According to HSE06, a freestanding sheet of Hf2TiS5Se (cell parameters taken from Hf2ZrS5Se) has an ionization potential (IP) of 6.63 eV.
At the LDA level, zinc-blende HgSe (+1.5% isotropic strain within the (001) plane) shows a volume of 28.0 Å³ per atom. Experimentally, unstrained HgSe (F-43m) has a volume of 28.15 Å³/atom (diffraction).
At the r²SCAN level, ilmenite-type LiAsO3 shows a volume of 9.5 Å³ per atom. Experimentally, it has a volume of 9.48 Å³/atom (diffraction).
According to PBEsol, Zr4GeO10 (space group Immm) has a volume of 10.5 Å³ per atom.
At the r²SCAN+rVV10 level, rhombohedral SnHgS2 (space group R3m) shows a calculated minimum direct band gap of 1.235 eV.
According to PBEsol, trigonal Mg2Cd2Se3Te (space group P3m1) has a harmonic average of the effective mass of holes over crystal directions of 0.390 m_e.
According to MS2, orthorhombic PtCu3 (space group Pmmm) (remark: doubtful: it includes the strain energy of another functional's geometry) has a heat of formation of -0.07 eV per atom. In the lab, PtCu3 (Pm-3m) shows a formation enthalpy of -43.2 kJ/mol.
According to RPBE, rhombohedral ordered InP0.375As0.625 (space group R3m) has a volume of 29.7 Å³ per atom.
At the PBEsol level, tetragonal ordered Sc0.75Al0.25N (space group I4/mmm) (+1% isotropic strain within the (001) plane) shows an E(ε) − E(0) of 2.676 meV atom⁻¹ and an average in-plane stress (tensile positive) of 4.165 GPa.
At the vdW-DF-C09 level, orthorhombic In8SeSTe6 (space group Cmm2) (P = 3 GPa) shows a calculated energy band gap of 0.00 eV.
According to RPBE, orthorhombic Na2YTe2F (space group Cmmm) has a calculated energy band gap of 1.06 eV.
According to PBE, tetragonal Co2SiO4 (space group I-42m) has a maximum local spin moment of 2.647 μ_B. In the lab, Co2SiO4 (Pnma) shows an ordered moment of 3.35 μB (single crystal, for Co, 2.5 K, Co2 (4c) site, neutron diffraction).